Within r2SCAN, KNa2Cu3Te3 in P-6m2 is found to have a calculated VBM–CBM gap of 1.04 eV. Within HSE06, LiLu2NbO6 in Pmn21 is found to have a calculated VBM–CBM gap of 5.21 eV. Within r2SCAN, AlBe$_4$C$_2$N in P3m1, #156 is found to have a calculated VBM–CBM gap of 1.49 eV. Within r2SCAN, CoFe$_5$Mn$_4$ in P4/nmm, #129 is found to have a calculated VBM–CBM gap of 0.00 eV. Within DD-r2SCANH with spin-orbit coupling, Sr$_2$MgMoO$_6$ (strontium magnesium molybdate) in I4/m, #87 is found to have a calculated VBM–CBM gap of 4.34 eV. In experiments on it, the band gap is 2.7 eV (powder, diffuse reflectance). Within PBE, TlBiSe$_2$ (thallium bismuth selenide) in R$\bar{3}$m, #166 is found to have a calculated VBM–CBM gap of 0.25 eV. Ba$_6$Hg$_3$Pd in Immm, #71 was studied in r2SCAN, where its calculated VBM–CBM gap equals 0.00 eV. KYGeS4 in P21 was studied in r2SCAN, where its calculated VBM–CBM gap equals 2.87 eV. In experiments on it, the band gap is 3.15 eV.